{"compound": "MnScF7", "space_group": "P21", "method": "r2SCAN+U", "bulk modulus [GPa]": 50}
{"compound": "MgTiNi2", "space_group": "P4/mmm", "method": "r²SCAN", "elastic constant (C11) [GPa]": 173, "elastic constant (C12) [GPa]": 113, "elastic constant (C13) [GPa]": 79.0, "elastic constant (C33) [GPa]": 150, "elastic constant (C44) [GPa]": 62.5, "elastic constant (C66) [GPa]": 72.4}
{"compound": "Ag3Co(NH3)2(CN)6", "space_group": "C2/c", "method": "r2SCAN+rVV10", "energy above hull [meV/atom]": 259, "cohesive energy [eV/atom]": 4.60, "density [g/cm³]": 2.86}
{"compound": "Sr3LaCr2Mo2O12", "space_group": "Pm", "method": "r2SCAN+U", "electrons per atom (filled shells, La 5d)": 1.1, "band centre from the valence band top (filled shells, La 5d) [eV]": -4.49, "electrons per atom (filled shells, La 4f)": 0.2, "band centre from the valence band top (filled shells, La 4f) [eV]": -3.45, "electrons per atom (filled shells, Cr 3d)": 4.1, "band centre from the valence band top (filled shells, Cr 3d) [eV]": -3.22}
{"compound": "Ti4Ga2AlGe5", "space_group": "I-4m2", "method": "r²SCAN", "plasma frequency [eV]": 2.90, "rms Fermi velocity [×10⁵ m/s]": 3.28, "resistivity times mean free path [×10⁻¹⁶ Ω m²]": 21.1, "lowest plasma frequency [eV]": 1.12, "highest plasma frequency [eV]": 3.46, "resistivity times mean free path along best axis [×10⁻¹⁶ Ω m²]": 15.0}
{"compound": "La3IrAg", "space_group": "Pnma", "method": "r²SCAN", "field gradient Vzz (Ag) [×10²¹ V/m²]": 4.70, "field gradient's asymmetry (Ag)": 0.20}
{"compound": "Na2NpTi2S6", "space_group": "C2/m", "system": "237Np nuclear gamma resonance (NGR) spectrum", "method": "r²SCAN", "isomer shift against NpAl2 (Np) [mm/s]": 2}
{"compound": "RbNa2PSe4", "space_group": "P-421c", "method": "HSE06", "calculated least direct gap [eV]": 2.41, "calculated band gap with spin-orbit coupling [eV]": 2.38}
{"compound": "YFeSb2", "space_group": "P4/nmm", "method": "r²SCAN", "mean interband ε2 from 800 to 2500 nm": 24}
{"compound": "Sr2InGaO5", "space_group": "Cmc21", "method": "r²SCAN", "quadrupole coupling size (Ga) [MHz]": 13.2, "highest NQR line (Ga) [MHz]": 7.11}
{"compound": "K2UTe3", "space_group": "C2/m", "method": "r2SCAN+rVV10", "sizes of spin moments (with spin-orbit coupling, U) [μB]": 2.10}
{"compound": "Y6MgAl3", "space_group": "P21/m", "method": "r²SCAN", "remark": "metallic, and in good metals electrons carry most of the heat", "bulk over shear modulus": 2.13, "longitudinal sound speed [km/s]": 4.52, "transverse sound speed [km/s]": 2.43, "mean sound speed [km/s]": 2.71, "Debye temperature [K]": 272, "minimum lattice thermal conductivity [W/(m K)]": 0.59}
{"compound": "La3AsSe6", "space_group": "Cmc21", "method": "r2SCAN+rVV10", "hole mass (along c) [m_e]": 0.56, "hole mass (along b) [m_e]": 2.0, "hole mass (along a) [m_e]": 2.0}
{"compound": "TlPbCo2Br8", "space_group": "R-3", "method": "r2SCAN+U+rVV10", "net moment [μB/atom]": 0.52}
{"compound": "BaTi2F11", "space_group": "Ima2", "method": "r²SCAN", "nearest neighbours (Ti–F) [Å]": 1.83, "nearest neighbours (F–F) [Å]": 1.91, "nearest neighbours (Ba–F) [Å]": 2.64}
{"compound": "FeCrN2", "space_group": "I-42d", "method": "r²SCAN", "log moment slope with log volume": 0.76, "hydrostatic bulk modulus [GPa]": 193}
{"compound": "C15H15NO2", "space_group": "P-1", "method": "r2SCAN+rVV10", "bulk over shear modulus": 2.25, "longitudinal sound speed [km/s]": 3.87, "transverse sound speed [km/s]": 2.05, "mean sound speed [km/s]": 2.29, "Debye temperature [K]": 333, "minimum lattice thermal conductivity [W/(m K)]": 1.1}
{"compound": "V4Cr3Ir", "space_group": "P4/mmm", "method": "r²SCAN", "nearest neighbours (V–Cr) [Å]": 2.54, "nearest neighbours (V–Ir) [Å]": 2.58}
{"compound": "Lu2Ta2O7", "space_group": "Fd-3m", "method": "r²SCAN", "electrons per atom (filled shells, O 2p)": 4.9, "band centre from the Fermi level (filled shells, O 2p) [eV]": -6.63}
{"compound": "Fe3B7O13I", "space_group": "R3c", "method": "r2SCAN+U", "volume [Å³/atom]": 9.6, "experiment": "Fe3B7O13I (F-43c): volume 9.52 Å³/atom (diffraction)"}
{"compound": "Mg4In3Bi", "space_group": "Pmma", "method": "r²SCAN", "electrons per atom (filled shells, Bi 6p)": 3.8, "band centre from the Fermi level (filled shells, Bi 6p) [eV]": -3.33}
{"compound": "CrMnAl2", "space_group": "P4mm", "method": "r²SCAN", "remark": "metallic, and in good metals electrons carry most of the heat", "bulk over shear modulus": 1.22, "longitudinal sound speed [km/s]": 6.36, "transverse sound speed [km/s]": 3.98, "mean sound speed [km/s]": 4.38, "Debye temperature [K]": 544, "minimum lattice thermal conductivity [W/(m K)]": 1.4}
{"compound": "CrO2", "space_group": "Pnma", "method": "r2SCAN+U", "resistivity times mean free path along worst axis [×10⁻¹⁶ Ω m²]": 109, "spin polarisation of current [%]": 100}
{"compound": "Ti3Zn2Ga2", "space_group": "Cmmm", "method": "r²SCAN", "Neel temperature [K]": 76, "mean field temperature [K]": 219, "Curie Weiss temperature [K]": 173, "magnon bandwidth [meV]": 258, "fastest magnon speed [km/s]": 16, "slowest magnon speed [km/s]": 2.3}